Crystal & Space group & System & Functional & Remark & Calculated E$_{gap}$ [eV] & experiment \\
\hline
SrRh$_{6}$Sn$_{3}$Bi intermetallic & P$\bar{6}$m2, No. 187 & - & r2SCAN-L & - & 0.0 & - \\
cerium cobalt antimonide CeCoSb$_{2}$ & P4/nmm, No. 129 & parallel spin alignment & LDA & - & 0.0 & - \\
CrPt$_{4}$ intermetallic & I4/m, No. 87 & - & revTPSS & not the ground state & 0.0 & - \\
Pd$_{2}$Co$_{8}$Ni intermetallic & C2/m, No. 12 & - & PBEsol & - & 0.0 & - \\
V$_{2}$WMo$_{2}$ intermetallic & R$\bar{3}$m, No. 166 & - & HSE06 & - & 0.0 & - \\
titanium iridium germanide TiIrGe & Pnma, No. 62 & - & HISS & - & 0.0 & band gap = 0 eV (a metal, no gap) \\
AgMnZnAsTe$_{4}$ & I$\bar{4}$, No. 82 & cell parameters taken from AgLiMnAsTe$_{4}$ & GW (G0W0 from HSE06) & - & 1.3 & - \\
M-type lutetium tantalate & - & (001) biaxial strain, ε = +0.5% & WC & - & 4.0 & - \\
PbMgSn2SeS3 & Cm & on the lattice of PbCdSn2SeS3 & MGGAC & - & 0.8 & - \\
vanadium germanide V$_{5}$Ge & P$\bar{6}$2m, No. 189 & - & r2SCAN & - & 0.0 & - \\
zinc aluminate & P$\bar{4}$2m, No. 111 & cell parameters taken from CdAl$_{2}$O$_{4}$ & QSGW & - & 6.3 & - \\
ZnHg$_{2}$SSe$_{2}$ & P3m1, No. 156 & - & PBEsol+D3(BJ) & - & 0.0 & - \\
Pb$_{4}$Zn$_{4}$Se$_{7}$Te & P3m1, No. 156 & - & HSE06 & - & 0.5 & - \\
PdAu$_{4}$Ag$_{3}$ intermetallic & I4/mmm, No. 139 & (001) biaxial strain, ε = +2.4% & r2SCAN+D3(BJ)+SOC & - & 0.0 & - \\
LaAlP$_{2}$O$_{6}$ & R$\bar{3}$m, No. 166 & at 5 GPa & LC-ωPBE & - & 9.7 & - \\
hafnium titanium molybdenum carbide HfTi$_{3}$MoC$_{5}$ & R3m, No. 160 & - & MS2 & - & 0.0 & - \\